Calculated properties

Compound & Space group & System & Method & Remark & Result & expt. \\
\hline
rhombohedral Ni$_2$CuSn & R3m, #160 & - & DFT-PBEsol & - & DOS within ~0.2 eV of E$_F$ 0.488 states/eV per atom & - \\
orthorhombic Pb$_2$CGe & Pmn2$_1$, #31 & - & DFT-PBEsol & - & volumetric mass density 8.524 g/cc; average nearest-neighbour interatomic distance 2.400 Å; unit-cell edge length a 4.017 Å; cell parameter along the b axis 8.331 Å; length of lattice vector c 5.811 Å; average first-shell bond length around the Pb site 2.344 Å & - \\
trigonal Ga$_2$AsSb & P3m1, #156 & - & SCAN & doubtful: it includes the strain energy of another functional's geometry & E$_{form}$ -0.21 eV per atom & - \\
cubic Nb$_4$Co$_7$Ge$_6$ & Im-3m, #229 & - & SevenNet-0 (machine-learned potential) & - & E$_{form}$ -0.40 eV per atom & - \\
GeSi3 & P3m1 & -1% biaxial strain in the (10-10) plane & PET-OMat-S (machine-learned potential) & without LO-TO splitting & highest-frequency Γ mode without LO–TO splitting 491 cm⁻¹ & Si0.75Ge0.25 (diamond-type random alloy, Fd-3m): highest zone-centre phonon 502 cm⁻¹ (film, 300 K, Raman scattering) \\
cubic FeNiO$_2$ & Fd-3m, #227 & - & DFT-PBE & not the ground state & E$_{form}$ -0.68 eV per atom & - \\
GeC & Pm & +1% uniaxial strain along [100] & rVV10 & - & DOS within ~0.2 eV of E$_F$ 0.233 states/eV per atom & - \\
BaTiO3 & Amm2 & at 10 GPa & DFT-PBEsol & doubtful & min. Ba–1NN distance 2.758 Å & - \\
rhombohedral Ta$_2$MoCo$_9$ & R3m, #160 & -1.6% biaxial strain in the (0001) plane & MACE-MPA-0 (machine-learned potential) & - & average volume per atom 11.7 Å3/atom & - \\
tetragonal InTe (indium monotelluride) & I4/mcm, #140 & - & DFT-PBEsol & - & unit-cell edge length a 8.311 Å; length of lattice vector c 7.067 Å; volumetric mass density 6.598 g/cc; average nearest-neighbour interatomic distance 3.001 Å; closest interatomic contact involving indium 2.833 Å & a = 8.438, c = 7.141 Å (single crystal, 300 K, single-crystal X-ray diffraction), density 6.29 g/cm³ (tetragonal) \\
argutite (germanium dioxide) & - & +2.25% shear strain between [100] and [001] & DFT-PBEsol & - & E$_{strained}$ − E$_{unstrained}$ 2.155 meV atom⁻¹; σ$_{shear}$ 3.199 GPa & - \\
Sn2Pt2S7Se & Cm & -3% uniaxial strain along [100] & PBE+D3(BJ) & - & average volume per atom 20.7 Å3/atom & - \\
SiSn & P63mc & +0.5% biaxial strain in the (0001) plane & DFT (LDA) & without LO-TO splitting & highest-frequency Γ mode without LO–TO splitting 347 cm⁻¹ & - \\
BaSrHf2O6 & P4/mmm & at 4.5 GPa & DFT-r2SCAN & - & average electron effective mass 0.47 m₀ & - \\
trigonal In$_2$AlAs$_3$ & P3m1, #156 & - & PBE+D3(BJ) & - & average volume per atom 26.6 Å3/atom & - \\
monoclinic AlGa$_3$N$_4$ & Cc, #9 & - & HSE06@PBE & - & theoretical VBM–CBM gap 3.75 eV & AlGa3N4 (alloy, P63mc): band gap 3.95 eV (film, 106 nm, 300 K, spectroscopic ellipsometry) \\